Computed values

AlCuPdZn(110) slab (#99), 12.9 Å film; r2SCAN; work function 4.76 eV
Ba3O5Si (#140), S substitutional on O (SO) (next to 1 Si), 1 in 20; BEEF-vdW; calculated widest gap near the Fermi level 3.709 eV; calculated gap between filled and empty levels 3.709 eV
Al8P5Sb3 (Amm2), neutral P interstitial, 32-atom cell, from the pure elements; HSE06 (remark: doubtful: it includes the strain energy of another functional's geometry); formation energy 2.80 eV
inverse Heusler Mn2CoGe (F-43m), Pb substituting for Ge, 1 in 8; PBEsol (remark: doubtful); net spin moment of the cell 24.01 μB; largest spin moment on one atom 2.754 μB
CoNi2(001) slab (#71), 7.3 Å film; r2SCAN; work function 4.40 eV
LaNNi2Sb(100) slab (#63), 5.6 Å film; MGGAC; work function 4.16 eV
AlCNbTi (#164); r2SCAN; lattice constant a 3.079 Å; lattice constant c 13.86 Å
Ga4Mn (#229), Pt substitutional on Mn (PtMn), 1 in 8; r2SCAN+rVV10; density of states within about 0.4 eV of the Fermi level 0.340 states/eV per atom; spin polarisation near the Fermi level 20.00 %; largest spin moment on one atom 2.146 μB
AlAu3Ca2Ga4 (#115), neutral Ga-site vacancy (VGa) (site 1 of 3), 30-atom cell, from the pure elements; PBEsol; formation energy 1.22 eV
AsSnTe3 (#160), ultrathin sheet, 3 layers; rVV10; work function 5.12 eV
Ti2Al5 (C2/m), (100) surface, 5.7 Å film; LDA; density of states within about 0.2 eV of the Fermi level 1.284 states/eV per atom
ordered Hf0.5Ti0.5SSe (#6), neutral S-site vacancy (VS) (next to 1 Hf and 2 Ti), 24-atom cell; r2SCAN+D3(BJ); mean outward shift of the defect site's first shell of neighbours 0.376 Å; largest shift of a host atom 0.398 Å
Ag6Au5In3 (#156); r2SCAN+SOC (remark: doubtful: it includes the strain energy of another functional's geometry); formation energy 0.02 eV/atom
Ta2Pt (I4/mcm), Nb substituting for Ta, 1 in 16; r2SCAN; lattice constant a 6.396 Å; lattice constant c 5.166 Å; mean distance from the doped site to its 15 nearest neighbours 3.115 Å; change in volume per atom 0.037 %
F6MoV (#148), neutral Mo-on-vanadium antisite defect (Mo_V), 32-atom cell; r2SCAN; largest spin moment on one atom 1.997 μB
Pb2CdS2Se (P1), Te substituting for Se, 1 in 5; revPBE0+SOC (remark: doubtful: it relaxed to a cell whose proportions differ from the given one's by over 8%); calculated widest gap near the Fermi level 2.177 eV; calculated gap between filled and empty levels 2.177 eV
Cu2HgPbSe4 (#38); r2SCAN; lattice constant a 4.200 Å; lattice constant b 8.335 Å; lattice constant c 11.72 Å; density 6.884 g/cm³; mean distance to the nearest neighbour 2.479 Å; mean distance from Pb to its 4 nearest neighbours 2.773 Å
GaMnRh6 (#47), In substitutional on Ga (InGa), 1 in 4; r2SCAN (remark: doubtful: it includes the strain energy of another functional's geometry); substitution energy 0.61 eV
AuGaSe2(101) slab (#84), 13.2 Å film; r2SCAN; surface energy 0.27 J/m2
ordered Hf2BiSb0.5P0.5 (#164), Ag substitutional on Sb (AgSb), 1 in 4; SOGGA; density of states within about 0.4 eV of the Fermi level 0.443 states/eV per atom
LiNbO3-type O3TiZn, Ge substitutional on Zn (GeZn), 1 in 8; BEEF-vdW; calculated gap between filled and empty levels 1.423 eV
LaSn6V6(10-11) slab (#191), 12.7 Å film; HSE06 (remark: doubtful: it includes the strain energy of another functional's geometry); surface energy 1.46 J/m2
CrIrMnSi (#216); PBEsol (remark: doubtful); volume 12.2 Å³/atom
RbSnInCl6 (P312), (11-20) surface, 14.1 Å film; PBEsol; ionization energy 6.58 eV
AlCs6Sb3 (#11); r2SCAN; lattice constant a 10.99 Å; lattice constant b 6.559 Å; lattice constant c 12.83 Å; density 4.354 g/cm³; mean distance to the nearest neighbour 3.371 Å; β of the conventional cell 101.1 °; vs observed: a = 10.845, b = 6.507, c = 12.707 Å (diffraction structure determination, on the paper's own axes)
Ge4P5N3 (R3); PET-OMat-S (machine-learned potential) (remark: doubtful: the cell and its end members may not have kept one structure); energy of mixing from GeN2 and GeP2 in the Pa-3 structure 118.8 meV/atom
CdIn3Ir2Sr4 (#8); r2SCAN+SOC (remark: doubtful: it includes the strain energy of another functional's geometry); energy of mixing from Sr2IrCd2 and Sr2IrIn2 in the C2/m structure 12.12 meV/atom
Fe4Ni5 (I4/mmm), (100) surface, 11.3 Å film; PBEsol; work function 4.50 eV
MgRhCo2C (P4/mmm), neutral C-on-Co antisite, 30-atom cell, from the pure elements; r2SCAN (remark: doubtful: the cell isn't fully relaxed); formation energy 2.30 eV
Cr3Si-type Nb3Pt, Pb substitutional on Nb (PbNb), 8.33% Pb; PBEsol; density of states within about 0.4 eV of the Fermi level 0.880 states/eV per atom
Nb3Ti(110) slab (#225), 18.4 Å film; r2SCAN; work function 4.56 eV
Hf4N4Ta(001) slab (#87), 4.5 Å film; r2SCAN; mean distance to the nearest neighbour 2.182 Å; distance between the film's outermost nuclei 2.473 Å; shortest distance between two atoms 2.177 Å